Simulation summary

Q: What does PBEsol give for rhombohedral Na2SnGeCl6 (R3) (uniaxially strained by -1.5% along [1-100])?
A: The average volume per atom is 27.5 Å³/atom.

Task: estimate the EAM (force field) result for hcp aluminium (P6_3/mmc) (uniaxially strained by +0.8% along [0001]).
Answer: average volume per atom 17.1 Å³/atom
Experiment gives unstrained Al (Fm-3m) a volume of 16.60 Å³/atom (diffraction).

Task: estimate the LDA result for rhombohedral Mg4HgSTe4 (R3m).
Answer: average volume per atom 31.0 Å³/atom

Task: estimate the LDA result for cubic Zr4GaN3 (Pm-3m).
Answer: average volume per atom 13.4 Å³/atom

Q: What does PBEsol give for ilmenite-type zinc metasilicate (R-3)?
A: The average volume per atom is 9.0 Å³/atom.
Experimentally, ZnSiO3 (C2/c) has a volume of 11.05 Å³/atom (diffraction).

Q: What does PBEsol give for monoclinic Cd4Zn2SeS3Te2 (C2) (-3% isotropic strain within the (001) plane)?
A: The average volume per atom is 25.5 Å³/atom.

Q: What does AM05 give for tetragonal Ru2NiAl2 (I4mm)?
A: The average volume per atom is 12.7 Å³/atom.

Q: What does rVV10 give for trigonal GeZr2S3Se3 (P3m1) (+0.75% isotropic strain within the (10-10) plane)?
A: The average volume per atom is 23.9 Å³/atom.

Task: estimate the HSE06+D3(BJ) result for monoclinic niobium(IV) sulfide (C2/m).
Answer: average volume per atom 17.8 Å³/atom

Q: What does LDA give for monoclinic MoPAs (C2/m)?
A: The average volume per atom is 15.1 Å³/atom.

Q: What does r²SCAN give for rhombohedral ordered AlP0.25As0.75 (R3m) (6 GPa)?
A: The average volume per atom is 20.8 Å³/atom.

Q: What does PET-OMAD-S (machine-learned potential) give for Sb4AlNAs4 (I-4) (+0.5% uniaxial strain along [110]) (remark: doubtful: the cells may differ in a second way, such as a distortion that only some of them made, so their differences needn't come from the stated change)?
A: The average volume per atom is 23.8 Å³/atom.

Q: What does PET-OMat-S (machine-learned potential) give for GaAl6Sb3As4 (C2/m)?
A: The average volume per atom is 21.1 Å³/atom.

Q: What does r²SCAN give for rhombohedral Na2SnGeBr6 (R3) (remark: doubtful: this method may have relaxed the cell to another structure than the given one)?
A: The average volume per atom is 34.3 Å³/atom.

Task: estimate the r²SCAN result for orthorhombic HgSnSe (Cmme) (3 GPa).
Answer: average volume per atom 25.4 Å³/atom

Q: What does PBEsol give for tetragonal TiNb5Sb2 (P-4m2)?
A: The average volume per atom is 17.8 Å³/atom.

Task: estimate the PBEsol result for rhombohedral Fe2Ni2In (R-3m).
Answer: average volume per atom 12.6 Å³/atom

Task: estimate the PET-MAD-S 1.6 (machine-learned potential) result for tetragonal Y2ScInN4 (P4/mmm).
Answer: average volume per atom 13.4 Å³/atom

Task: estimate the PBEsol result for rhombohedral CsAlC2S6 (R-3).
Answer: average volume per atom 23.7 Å³/atom

Q: What does r2SCAN+D3(BJ) give for rhombohedral HfSnPtSe6 (R3) (+1.2% isotropic strain within the (0001) plane)?
A: The average volume per atom is 25.1 Å³/atom.

Task: estimate the HSE06 result for cubic SrAlF6 (Fm-3m).
Answer: average volume per atom 18.7 Å³/atom

Q: What does r²SCAN give for Ta8Si3C (P422)?
A: The average volume per atom is 15.3 Å³/atom.

Task: estimate the HSE06 result for monoclinic lead niobate (C2/m) (-1.5% isotropic strain within the (001) plane).
Answer: average volume per atom 14.6 Å³/atom
In experiments on unstrained PbNb2O6 (R3m), the volume is 13.62 Å³/atom (diffraction).

Task: estimate the HISS result for Cu3Au-type Pt3In.
Answer: average volume per atom 15.9 Å³/atom
When Pt3In (Pm-3m) is measured, the volume is 15.86 Å³/atom (diffraction).